Computed values

1. wolframite-type scandium tantalate, uniaxially strained by +2.4% along [010], zero transverse strain: evGW0@r²SCAN calculated min. direct gap 6.362 eV
2. GeO3Sn2 in C2/c, #15: r2SCAN near-Fermi-level density of states (DOS, window half-width ≈ 0.4 eV) 0.168 states/eV per atom
3. SiBi4Se7 in P-3m1, -3% biaxial strain in the (0001) plane: rVV10 E(ε) − E(0) 13.82 meV/atom, direction-averaged in-plane stress σip (positive for tension) -2.668 GPa
4. K2HgSnSe4 in I-42m: SevenNet-l3i5 (machine-learned potential) V/N 30 Å3/atom [expt.: volume 28.27 Å³/atom (diffraction)]
5. YScO4 in Cm: rSCAN (remark: doubtful: it includes the strain energy of another functional's geometry) E_f -3.2 eV atom⁻¹
6. VTi5C6 in C2/m: r2SCAN volumetric mass density 5.048 g/cm^3, average nearest-neighbor distance ⟨dNN⟩ 2.132 Å, cell length a 5.267 Å, b lattice parameter 9.119 Å, length of lattice vector c 5.265 Å, β (conventional cell) 109.5 degrees
7. AsInMgSe in R3m, #160: LAK (remark: doubtful: it includes the strain energy of another functional's geometry) E_f -0.9 eV atom⁻¹
8. Nb8Ni3Ru in C2/m, #12: r2SCAN bulk modulus B 196 GPa
9. L10 NiFe in P4/mmm, +0.75% uniaxial strain along [110]: PBEsol cell length a 2.472 Å, length of lattice vector c 3.528 Å, volumetric mass density 8.821 g/cm^3, average nearest-neighbor distance ⟨dNN⟩ 2.472 Å, smallest first-neighbour distance of iron 2.472 Å, longest Fe–X distance (X = first-shell neighbor) 2.491 Å [expt.: unstrained NiFe (tetrataenite, P4/mmm): a = 2.533, c = 3.582 Å (X-ray diffraction), density 8.28 g/cm³]
10. H2KO3PS in Cm, #8, +3% (001) biaxial strain, out-of-plane dimension fixed: PBEsol (remark: doubtful) harmonic mean of the directional hole effective masses 7.660 m0
11. AuCd2AlTe4 in I-42m: AM05 harmonic mean of the directional hole effective masses 0.148 m0
12. CdGa2Ir2 in P4/mbm, #127: PET-MAD-S 1.6 (machine-learned potential) elastic tensor component C11 104.5 GPa, elastic tensor component C12 276.4 GPa, elastic tensor component C13 106.6 GPa, elastic tensor component C33 363.7 GPa, elastic tensor component C44 57.83 GPa
13. FeIr3Mn4 in I4/mmm, #139: PBEsol lowest q = 0 optical phonon frequency ν_opt (minus sign if imaginary) 121.7 cm-1
14. K2Li2SeTe in P4mm, #99: PBEsol E_f -1.1 eV atom⁻¹
15. Pb2SiO4 (lead orthosilicate) in Pnma, #62: SCAN calculated min. direct gap 3.604 eV
16. Bi2Lu3P in P-3m1, #164, -2.25% biaxial strain parallel to (0001): revTPSS near-Fermi-level density of states (DOS, window half-width ≈ 0.2 eV) 0.252 states/eV per atom
17. C12H16Cl2CuN4O8 in P-1, #2: r2SCAN (remark: doubtful: it includes the strain energy of another functional's geometry) E_f -0.2 eV atom⁻¹
18. Ba2F2O2Pt in I4/mmm, #139, -3.6% biaxial strain parallel to (110): LDA near-Fermi-level density of states (DOS, window half-width ≈ 0.2 eV) 0.455 states/eV per atom
19. PbSn2Mg2Te5 in I4mm, +1% uniaxial strain along [110]: LDA E(ε) − E(0) 1.150 meV/atom, stress along the uniaxial loading direction (positive for tension) 1.225 GPa
20. Li2O6SiW in R-3, #148, ordered R-3 structure with 0% unlike-atom pairs: PBEsol calculated bandgap energy 0.0 eV
21. CoSiTa in Cmcm, #63: PET-OMat-S (machine-learned potential) bulk modulus B 227 GPa
22. C2GaW3 in P6_3/mmc, #194: PET-OMat-S (machine-learned potential) (remark: without LO-TO splitting) maximum zone-center phonon frequency (no LO-TO splitting) 646 cm-1
23. NaTaF6 (sodium hexafluorotantalate) in R-3m, #166: DD-r²SCANH calculated bandgap energy 12.3 eV
24. Co4Cu in I4/m, #87: r2SCAN (remark: doubtful: it includes the strain energy of another functional's geometry) E_f 0.1 eV atom⁻¹
25. In2Ga2NAs3 in P3m1: v2-sregTM reflectivity at 589 nm 32.30 %, real refractive index (589 nm) 3.538, optical constant k at λ = 589 nm 0.560, real refractive index (193 nm) 1.349, optical constant k at λ = 193 nm 2.424
26. AlBr6Sc in Fm-3m, #225, fixed ScGaBr6 cell: TASK (remark: doubtful) harmonic mean of the directional hole effective masses 1.128 m0
27. Y2WMoSi2C in Cm, +2% uniaxial strain along [001]: SOGGA11 near-Fermi-level density of states (DOS, window half-width ≈ 0.2 eV) 0.279 states/eV per atom, E(ε) − E(0) 3.210 meV/atom, stress along the uniaxial loading direction (positive for tension) 3.025 GPa
28. Li3Zn in Fm-3m, #225: r2SCAN elastic tensor component C44 20.37 GPa, ν_VRH 0.343
29. C6Ge3NbTa2 in P3m1, #156: PBEsol E_f 0.3 eV atom⁻¹
30. Ca4HfPtO8 in P2/m, -4.5% biaxial strain in the (010) plane: PBEsol V/N 12 Å3/atom
31. C6H8N10O10 in P-1, #2, at 3 GPa: HSE06+D3 cell length a 6.483 Å, b lattice parameter 6.542 Å, length of lattice vector c 7.796 Å, volumetric mass density 2.074 g/cm^3, average nearest-neighbor distance ⟨dNN⟩ 1.200 Å, smallest first-neighbour distance of hydrogen 1.018 Å [expt.: C6H8N10O10 (P-1): a = 6.713, b = 6.77, c = 8.138 Å (173 K, X-ray diffraction, on the paper's own axes)]
32. At2Cl2Cs2Ge in I4/mmm, #139: HSE06 E_f -1.4 eV atom⁻¹